DFT results

In3Rh4Sc (R-3m), sheared by +4.5% between the [1-100] and [0001] axes; r2SCAN meta-GGA (remark: doubtful: the average over energy may be far from the value at the Fermi level itself, and can even change the other way); electronic DOS in a window of about ±0.2 eV centered on the Fermi energy: 0.464 states/eV per atom
matlockite-type PbFBr; SOGGA11 (remark: doubtful: it includes the strain energy of another functional's geometry); ΔE relative to Cmcm: 118.1 meV per atom
VTaNa2S4 (P-62m); r2SCAN meta-GGA; E_form: -1.31 eV/atom
Al2In4N5P (P3m1); r²SCAN+rVV10; electronic DOS in a window of about ±0.4 eV centered on the Fermi energy: 0.074 states/eV per atom
Pd3Y2Zn (P4/mmm), keeping the MgY2Pd3 lattice; DFT-LDA; theoretical bandgap: 0.00 eV
CO2-III (Cmce), at 2 GPa; HSE06+D3; atomic volume: 12.9 Å³/atom [experimental value: CO2 (Pa-3) at ambient pressure: volume = 14.82 Å³/atom (150 K, diffraction)]
Ru2PbS6 (P-31m); GGA-PBEsol; atomic volume: 18.3 Å³/atom
anatase titanium dioxide (I4_1/amd); BLYP; CBM effective mass: 0.61 m_e [experimental value: electron mass = 1 m_e (anatase, approximate)]
SbSe2 (C2); rMS-RPBEl; theoretical bandgap: 0.86 eV
RbF5 (I4_1/amd), keeping the KF5 lattice; HLE17; CBM effective mass: 0.47 m_e
As2O2Se (I4/mmm); GGA-PBEsol (remark: without LO-TO splitting); highest phonon wavenumber at q = 0 (without LO–TO splitting): 454 cm⁻¹
Sc2YLa3O9 (P3m1); GGA-PBEsol; atomic volume: 13.8 Å³/atom
chalcopyrite CdGeAs2 (I-42d), +0.75% biaxial strain in the (110) plane; GGA-PBEsol; (110) out-of-plane strain: -0.542 %
Al2GaTl2N5 (I-4m2), keeping the In2GaAl2N5 lattice; mBJ; hole effective mass (harmonic mean over directions): 0.369 m_e
CoCa3C4 (C2/m); r2SCAN meta-GGA; atomic volume: 15.3 Å³/atom
zircon-type LuVO4 (I41/amd), +1% uniaxial strain along [110]; HLE16; CBM effective mass: 1.63 m_e
Hg3Cd3Zn2Se2Te6 (P1); GGA-PBEsol; atomic volume: 31.3 Å³/atom
Zn4Pt5Mn (P4/mmm); rVV10; μ_orb of the most magnetic element: 0.058 μB; νH: 0.337; aggregate compressional wave velocity VP: 4.154 km/s; polycrystalline shear wave velocity: 2.058 km/s; ΘD (elastic): 278.8 K
tellurium tetraiodide (TeI4) (I4_1/amd), biaxially strained by +1.2% in the (001) plane; r²SCAN+D3(BJ); atomic volume: 43.4 Å³/atom
AlInNa2Te4 (I-4); GGA-PBEsol; volumetric mass density: 4.117 g/cc; mean nearest-neighbour distance: 2.756 Å; a: 7.220 Å; unit-cell parameter c: 10.80 Å; mean distance between the tellurium site and the 4 closest atoms: 2.900 Å
MnTi7B8 (Cm); GGA-PBEsol; atomic volume: 10.0 Å³/atom
Sn2Fe3 (R-3m), (0001) in-plane biaxial strain of +3%, no out-of-plane cell relaxation; r2SCAN meta-GGA; net spin moment: 1.42 μ_B/atom [experimental value: unstrained Sn2Fe3 (R-3m): net moment = 1.18 μB/atom (roughly, at 5 K)]
Nb2CoNiSi2 (R-3m); PET-OMat-S (machine-learned potential); C44: 58.93 GPa; νH: 0.358; aggregate compressional wave velocity VP: 5.922 km/s; polycrystalline shear wave velocity: 2.782 km/s; ΘD (elastic): 373.8 K
Mg4MnCd3S4Te4 (Cm), +1.5% uniaxial strain along [010]; GGA-PBEsol (remark: doubtful: the result may have an error that comes from the set-up or the analysis); CBM effective mass: 0.22 m_e